BaPbAl4O8 (P21); hybrid DFT (HSE06); largest principal value of the lattice thermal conductivity tensor at room temperature (HSE06): 1.92 W/(m·K)
SnBeCu$_{2}$Te$_{4}$ (I-4, tetragonal); r2SCAN+rVV10; bulk modulus: 57 GPa
MgCu$_{5}$Ge$_{2}$O$_{8}$ (C2/m, monoclinic); DFT (r2SCAN); mass per unit volume: 5.79 g/cc; energy above the convex hull of competing phases: 22 meV per atom; cohesive energy E$_{c}$: 4.57 eV per atom
Li2PtGe (F-43m), spin-orbit: if heavy; the bands' velocities (r2SCAN, with PBEsol's spin-orbit correction); unscreened plasma frequency (r2SCAN, spin-orbit corrected where applicable): 7.26 eV
AlB2-type HfB2 (P6/mmm); G0W0@r2SCAN; G0W0 electron lifetime at 2 eV: 32.7 fs; G0W0 electron inelastic mean free path at 2 eV: 30.0 nm; G0W0 electron inelastic mean free path at 5 eV: 4.0 nm
AlBa$_{11}$As$_{9}$ (Iba2, orthorhombic); r2SCAN+rVV10; formation energy from the elements: -1.33 eV per atom
Mo$_{2}$Li$_{3}$N$_{4}$ (R-3m, rhombohedral); DFT (r2SCAN); formation energy from the elements: -0.75 eV per atom
Sc3ZrN4 (Cmmm); DFT (r2SCAN); formation energy from the elements: -2.16 eV per atom
Al$_{2}$AuLi (Fm-3m, cubic); DFT (r2SCAN); formation energy from the elements: -0.38 eV per atom
Ta$_{2}$Zn$_{3}$N$_{3}$ (R-3m, rhombohedral); DFT (r2SCAN); volume per atom: 12.6 Å³ per atom
Be$_{2}$GeSe$_{4}$ (I-4, tetragonal), (121) facet; r2SCAN+rVV10 (remark: may be polar); surface energy: 0.75 J/m²
AuHg$_{2}$PO$_{4}$ (Pbam, orthorhombic), (111) facet; DFT (r2SCAN); surface energy: 0.56 J/m²
PClF$_{4}$ (Cmcm, orthorhombic); hybrid DFT (HSE06); calculated direct band gap: 7.37 eV
Al$_{2}$GaMg (P4/mmm, tetragonal); r2SCAN+rVV10; bulk modulus: 69 GPa
antimony(III) telluride (Sb$_{2}$Te$_{3}$) (Pnma, orthorhombic); r2SCAN+rVV10; shear modulus μ: 10 GPa; Young modulus: 28 GPa; vs experimental value: Sb2Te3 (R-3m): shear modulus 18 GPa (polycrystal, 300 K, resonant ultrasound), Young's modulus 45 GPa (polycrystal, 300 K, resonant ultrasound)
Sn$_{2}$CuNi$_{2}$Hf$_{3}$KSb$_{2}$ (R3m, rhombohedral), temperature: 300; Boltzmann equation in PET-MAD, on a structure that the potential relaxed and DFT didn't; average phonon thermal conductivity at room temperature from Boltzmann transport with an ML potential: 2.79 W/(m·K); largest eigenvalue of the κ$_{l}$ tensor at room temperature (MLIP + BTE): 3.90 W/(m·K); smallest principal value of the MLIP-based BTE lattice thermal conductivity tensor at room temperature: 0.57 W/(m·K); κ$_{L}$,max/κ$_{L}$,min at room temperature (MLIP, BTE): 6.90; direction-averaged LTC in the isotopically pure limit at room temperature (MLP-based phonon BTE): 2.81 W/(m·K); MLIP-BTE average phonon linewidth normalized by frequency at room temperature: 1.16 %
CaNaN$_{4}$ (P4/mmm, tetragonal); DFT (PBEsol); mass per unit volume: 2.46 g/cc; energy above the convex hull of competing phases: 143 meV per atom; DOS at the Fermi level: 0.57 per eV per atom
LaC$_{6}$O (P-3m1, trigonal); DFT (r2SCAN); volume per atom: 11.1 Å³ per atom
nickel(II) telluride (NiTe) (R3m, rhombohedral); DFT (r2SCAN); volume per atom: 19.4 Å³ per atom; vs experimental value: NiTe (P63/mmc): volume 18.15 Å³/atom (diffraction)
MgTi5B4N4 (R-3m), spin-orbit: if heavy; DFT (r2SCAN); r2SCAN electron-phonon resistivity at room temperature in the lowest-resistivity direction, including any SOC correction: 53.82 micro-ohm cm; resistivity anisotropy ρ$_{max}$/ρ$_{min}$ (r2SCAN, with any spin-orbit correction): 1.86; phonon-limited electrical resistivity at 77 K from the Ziman formula: 4.11 micro-ohm cm; temperature coefficient of the phonon-limited resistivity at room temperature (r2SCAN, with any spin-orbit correction): 0.457 % per K; electron Drude lifetime τ$_{D}$ at room temperature from r2SCAN, with spin–orbit correction if any: 7.4 fs; unscreened plasma frequency (r2SCAN, spin-orbit corrected where applicable): 3.22 eV
BaPbLa2Ga2O8 (P21); hybrid DFT (HSE06); calculated band-gap energy: 4.72 eV
HoBO3 (R-3c); DFT (r2SCAN) (remark: 4f moments left out); magnetic moment per atom: 0.00 μ_B/atom
Ga$_{2}$Ni$_{5}$Te$_{2}$ (P-3m1, trigonal), (0001) facet; DFT (r2SCAN); E$_{vac}$ − E$_{F}$: 4.46 eV
PbHgSb (P-6m2, hexagonal); r2SCAN+rVV10; volume per atom: 28.6 Å³ per atom
Ga$_{4}$Zn$_{3}$CuBa$_{16}$N$_{16}$ (Pmmm, orthorhombic); optB86b-vdW; magnetic moment per atom: 0.00 μ_B/atom
LaTl$_{3}$S$_{3}$ (P2$_{1}$/m, monoclinic); r2SCAN+rVV10; mass per unit volume: 6.52 g/cc; energy above the convex hull of competing phases: 6 meV per atom; cohesive energy E$_{c}$: 4.08 eV per atom
MnTa$_{2}$B$_{2}$ (P4/mbm, tetragonal), (201) facet; DFT (r2SCAN); surface energy: 3.11 J/m²
Rb$_{3}$Ca$_{2}$W$_{2}$O$_{12}$As (C2/c, monoclinic), temperature: 300; hybrid DFT (HSE06); κ$_{L}$,c (300 K, BTE, HSE06): 0.88 W/(m·K)
PtMgLi (Cmcm, orthorhombic); DFT (PBEsol); shear modulus μ: 30 GPa; Young modulus: 81 GPa
GaAuSi$_{2}$Sb$_{4}$ (I-4, tetragonal); DFT (r2SCAN); mass per unit volume: 5.95 g/cc; cohesive energy E$_{c}$: 3.19 eV per atom; DOS at the Fermi level: 0.014 per eV per atom
CoYC (P4/mmm, tetragonal); r2SCAN, Reuss's bound at 300 K; B$_{R}$ (300 K, r2SCAN): 126.6 GPa
NbC$_{8}$ (P6/mmm, hexagonal), (0001) facet; DFT-LDA; E$_{vac}$ − E$_{F}$: 3.11 eV